{"formula": "wurtzite-stannite Cu2HgGeS4", "sg": "Pmn21", "case": "at 12 GPa", "xc": "SevenNet-l3i5 (machine-learned potential)", "atomic volume [A^3/atom]": 18.0, "experiment": "Cu2HgGeS4 (I-42m) at ambient pressure: volume = 19.84 Å³/atom (diffraction)"}
{"formula": "BaCa3Sn2Sb4", "sg": "C2", "xc": "r2SCAN", "shortest bond length from Ca to its first coordination sphere [Å]": 3.300, "longest Ca bond length in the first coordination shell [Å]": 3.508}
{"formula": "ScY₃La₂S₉", "sg": "P3m1", "xc": "HSE06", "calculated bandgap [eV]": 2.38}
{"formula": "Ni₃Mn₃Li₅Mg", "sg": "Imm2", "xc": "r2SCAN", "remark": "doubtful: it includes the strain energy of another functional's geometry", "formation energy from the elements [eV per atom]": 0.16}
{"formula": "InAlZnS₂Te₂", "sg": "C2", "xc": "r2SCAN", "remark": "doubtful", "hole effective mass mh* harmonically averaged over directions [m0]": 0.385}
{"formula": "BiSc₅Se₄", "sg": "Immm", "xc": "PBEsol", "B0 [GPa]": 83}
{"formula": "CoMn₂Ge", "sg": "F4̄3m", "case": "at 4 GPa", "xc": "HSE06", "remark": "doubtful: the run may have ended in a false, metastable or unconverged electronic or spin state", "electronic density of states near the Fermi level (within about 0.2 eV) [states/eV per atom]": 0.142, "near-EF spin polarization [%]": 90.05, "largest single-site spin moment (m_max) [Bohr magnetons]": 3.966}
{"formula": "Al₂GaPAs₂", "sg": "Imm2", "case": "(100) biaxial strain, ε = -3%", "xc": "PBE0@PBE", "calculated bandgap [eV]": 2.21}
{"formula": "Pt₄W", "sg": "I4/m", "case": "(110) biaxial strain, ε = +2.4%", "xc": "r2SCAN", "electronic density of states near the Fermi level (within about 0.2 eV) [states/eV per atom]": 0.823, "energy relative to the unstrained structure [meV atom⁻¹]": 20.73, "mean biaxial stress (tension positive) [GPa]": 8.777}
{"formula": "La₂Se₂HF", "sg": "P6̄m2", "xc": "PBEsol", "B0 [GPa]": 83}
{"formula": "Ge5Si4C", "sg": "Imm2", "case": "+1% biaxial strain in the (001) plane", "xc": "r2SCAN", "longest Ge bond length in the first coordination shell [Å]": 2.408, "strain perpendicular to the (001) plane [%]": -0.726}
{"formula": "Ta3NbO10", "sg": "Cm", "case": "-1.6% biaxial strain in the (001) plane", "xc": "r2SCAN", "remark": "doubtful", "hole effective mass mh* harmonically averaged over directions [m0]": 2.105}
{"formula": "Sn₄NbS₆Se₄", "sg": "P3m1", "case": "[112̄0]–[11̄00] shear strain: +3.6%", "xc": "r2SCAN+D3(BJ)", "average nearest-neighbor distance [Å]": 2.576, "shortest bond length from Nb to its first coordination sphere [Å]": 2.516, "longest Nb bond length in the first coordination shell [Å]": 2.683}
{"formula": "CoFe₃Ta₂", "sg": "R3̄m", "case": "parallel magnetic moments", "xc": "PBEsol", "electronic density of states near the Fermi level (within about 0.2 eV) [states/eV per atom]": 1.313, "largest single-site spin moment (m_max) [Bohr magnetons]": 1.093}
{"formula": "Mn₂CoFe₃", "sg": "C2/m", "case": "(001) biaxial strain, ε = +1.6%", "xc": "MEAM (force field)", "energy relative to the unstrained structure [meV atom⁻¹]": 3.712, "mean biaxial stress (tension positive) [GPa]": 2.962}
{"formula": "V₄C₂SnGe", "sg": "P6̄m2", "xc": "r2SCAN", "formation energy from the elements [eV per atom]": -0.48}